Computed values

Calculations on CaLi₄Se₂I₂ (P4/mmm) with LAK yield an electron effective mass of 0.62 electron masses.
Calculations on zinc blende MgO with PBE0 yield a calculated smallest direct gap of 5.771 eV. As measured, MgO (rock salt, Fm-3m) has a band gap of 7.7 eV.
Calculations on Nb₂TaP₃ (Cm) with r²SCAN yield a density of 7.990 g/cm³, a mean distance to the nearest neighbour of 2.537 Å, a lattice constant a of 8.796 Å, a lattice constant b of 3.327 Å, a lattice constant c of 6.652 Å and a β of the conventional cell of 101.0 °.
Calculations on AgLiS (P4/nmm) with GGA-PBEsol yield a volume of 15 Å³ per atom.
Calculations on TaBiO₄ (I4₁/a) with PW91 yield a calculated smallest direct gap of 3.596 eV. Experimentally, TaBiO4 (P-1) has a band gap of 3.06 eV (powder, UV-vis diffuse reflectance).
Calculations on TiMoN2 (P-3m1) with RPBE yield a lowest optical phonon at the zone centre (negative if imaginary) of 211.3 cm⁻¹.
With WC, we obtain for Zn₂CdMgSi₂O₈ (C2) (-0.5% biaxial strain parallel to (010)) a hole mass (harmonic mean over directions) of 3.089 m_e.
Calculations on Sn₂RbPCl₆ (P4/mmm) with SCAN yield a calculated band gap of 0.0 eV.
With rev-vdW-DF2, we obtain for Ta₂SnPtSe₈ (P3m1) a formation energy of -0.5 eV per atom.
Calculations on BiZn₂La₄Eu (I4/mcm) with PBE+U yield a largest spin moment on one atom of 6.760 μB.
Calculations on ordered Mg₀.₅Zn₀.₅O (P6̄m2) (-2.25% biaxial strain parallel to (101̄0)) with GGA-PBEsol yield an electron effective mass of 0.25 electron masses.
Calculations on rhombohedral GaF₃ with GGA-PBEsol yield a highest zone-centre vibration of the computed cell of 672.4 cm⁻¹.